Simulation summary

Crystal	Symmetry	Case	Method	Remark	Result	measured
Li$_{2}$TaNbO$_{6}$	R$\bar{3}$	+2.4% biaxial strain in the (0001) plane	MACE-MPA-0 (machine-learned potential)	-	strain energy per atom 9.386 meV atom⁻¹; average in-plane stress (tensile positive) 5.465 GPa	-
NiCu$_{2}$Al$_{3}$	P4/mmm	-	PBEsol	-	D(E) averaged from about 0.2 eV below to about 0.2 eV above E$_{F}$ 0.215 states/eV per atom; direction-averaged ω$_{p}$ 6.412 eV; intraband plasma energy for polarisation parallel to the basal plane 6.657 eV; Drude ħω_p (c-axis component) 5.889 eV; direction-averaged resistivity scaling figure of merit (ρ$_{0λ}$) 11.68 10⁻¹⁶ Ω m²; basal-plane resistivity scaling figure of merit (ρ$_{0λ}$) 10.82 10⁻¹⁶ Ω m²	-
cubic Ca3AsBr3	Pm-3m, No. 221	same cell size and shape as Ca3AsCl3	LDA	-	polycrystalline Poisson's ratio ν (Hill average) 0.270; longitudinal wave velocity of the polycrystalline aggregate 5.052 km/s; polycrystalline transverse sound velocity 2.835 km/s; Debye temperature from elastic constants 319.2 K	-
high quartz (SiO$_{2}$)	-	-2.4% biaxial strain in the (10-10) plane	HSE06@PBE	-	theoretical bandgap energy 7.40 eV	unstrained SiO2 (amorphous, fused silica): band gap 8.9 eV
C40 MoSi$_{2}$	-	-	PBE	-	bulk elastic modulus 207 GPa	MoSi2 (tetragonal, I4/mmm): bulk modulus 193.5 GPa (about 96% dense, 6.041 g/cc)
In$_{2}$B$_{5}$P$_{7}$	R3m	-	PBEsol	-	calculated density 4.066 g/cm^3; mean NN distance 2.042 angstrom; lattice constant a 3.146 angstrom; c-axis length 71.53 angstrom; avg. NN distance at the B site (4 neighbors) 1.936 angstrom	-
Mo$_{2}$Se$_{3}$Te	P3m1	at 4 GPa	PBE0@PBE	-	theoretical E$_{g}$ (direct) 2.321 eV	Mo2Se3Te (alloy, P63/mmc): optical gap 1.42 eV (1 layer, photoluminescence peak)
HgZnSeTe	P3m1	on the lattice of CdZnSeTe	WC	without LO-TO splitting	highest-frequency Γ mode without LO–TO splitting 220 cm^-1	-